First-principles data

Task: estimate the WC result for an atomically thin sheet of CrBr$_{3}$ (chromium(III) bromide).
Answer: magnetic moment 0.75 Bohr magnetons per atom

Q: What does DFT-PBEsol give for wurtzite lithium chloride (under biaxial strain of -2.4% in the (0001) plane, other dimensions fixed)?
A: The E(ε) − E(0) is 5.173 meV/atom and the average in-plane normal stress (+ tensile, − compressive) is -1.585 GPa.

Q: What does PBE+D3(BJ) give for SbB5N6 (P-6m2)?
A: The D$_{calc}$ is 3.249 g/cm3, the average nearest-neighbor distance ⟨d$_{NN}$⟩ is 1.652 Å, the lattice parameter a is 2.861 Å, the unit-cell parameter c is 18.74 Å and the mean bond length between the Sb site and its 3 nearest neighbours is 1.652 Å.

Q: What does HSE03 give for cristobalite-like boron arsenate?
A: The calculated direct band gap is 6.599 eV.

Task: estimate the DFT-PBEsol result for HfNb$_{3}$CN$_{3}$ (Amm2).
Answer: volume 10.9 Å³/atom

Task: estimate the HSE06@PBE result for layered perovskite Li$_{2}$SrTa$_{2}$O$_{7}$ (I4/mmm).
Answer: calculated E$_{gap}$ 4.03 eV
Experimentally, Li2SrTa2O7 (I4/mmm) has a band gap of 3.9 eV (powder, diffuse reflectance).

Task: estimate the MACE-MPA-0 (machine-learned potential) result for MnCoPdCu (Pmm2).
Answer: ΔE$_{f}$ 0.04 eV/atom

Q: What does optB88-vdW give for CdZnSSe (P$\bar{6}$m2)?
A: The ΔE$_{f}$ is -0.51 eV/atom.

Task: estimate the PBE+D3(BJ) result for NbReS2Se2 (P-6m2) (-1.5% biaxial strain in the (0001) plane).
Answer: volume 18.6 Å³/atom

Q: What does mBJ give for MgCdHfGeO6 (R3)?
A: The calculated direct band gap is 5.067 eV.

Q: What does DFT-PBEsol give for cubic PbTiO3 (Pm-3m) (started as Pmmm)?
A: The total energy with respect to the P4mm structure is 17.95 meV/atom.

Q: What does HSE06@PBE give for LiAuO (Fddd)?
A: The calculated direct band gap is 1.390 eV.

Q: What does PET-OMat-S (machine-learned potential) give for In$_{5}$GaP$_{6}$ (Pm)?
A: The ΔE$_{f}$ is -0.25 eV/atom.

Task: estimate the DFT-PBEsol result for Li$_{8}$VO$_{6}$ (R$\bar{3}$).
Answer: highest spin magnetic moment among all atomic sites 0.799 μ_B

Task: estimate the GFN1-xTB (tight binding) result for α-trisilicon tetranitride (under biaxial strain of -2.25% in the (0001) plane).
Answer: E(ε) − E(0) 12.81 meV/atom and average in-plane normal stress (+ tensile, − compressive) -8.045 GPa

Task: estimate the SevenNet-0 (machine-learned potential) result for HfVCo$_{2}$Si$_{2}$ (Pmc2$_{1}$).
Answer: ΔE$_{f}$ -0.75 eV/atom

Q: What does DFT-PBEsol give for HfZrGe$_{2}$Si$_{2}$ (C2)?
A: The DOS near E$_{F}$ (about ±0.2 eV) is 0.324 states/eV per atom.

Q: What does DFT-PBEsol give for NaGeNO (Pca2$_{1}$) ([001], [010] shear strain component = +1.5%)?
A: The average nearest-neighbor distance ⟨d$_{NN}$⟩ is 1.913 Å and the longest Ge bond length in the first coordination shell is 1.875 Å.

Task: estimate the DFT-PBE result for ScTaMnCo (P4mm).
Answer: volume 14.9 Å³/atom

Q: What does PET-OMAD-S (machine-learned potential) give for Ga$_{4}$Al$_{2}$P$_{5}$As (Pmm2) (-1.5% strain along [010], no Poisson relaxation)?
A: The E(ε) − E(0) is 2.119 meV/atom and the longitudinal stress in uniaxial tension (+) or compression (−) is -2.218 GPa.

Q: What does DFT-r2SCAN give for IrNi$_{3}$Ge$_{2}$Si$_{2}$ (Pm) (under biaxial strain of +3% in the (100) plane)?
A: The DOS near E$_{F}$ (about ±0.2 eV) is 0.308 states/eV per atom.

Q: What does DFT-PBEsol give for NiAs-type MoN (P63/mmc) (+1% uniaxial strain along [11-20])?
A: The volume is 9.8 Å³/atom.
When unstrained MoN (P63mc) is measured, the volume is 10.01 Å³/atom (diffraction).

Task: estimate the PBE+U result for Ag$_{4}$VF$_{7}$ (Cm).
Answer: volume 19.1 Å³/atom

Q: What does DFT-r2SCAN give for rock-salt magnesia?
A: The lattice parameter a is 4.195 Å, the D$_{calc}$ is 3.627 g/cm3 and the average nearest-neighbor distance ⟨d$_{NN}$⟩ is 2.097 Å.
Experimentally, it has a = 4.2 Å (rock salt, powder XRD) and a density of 3.58 g/cm³ (magnesia).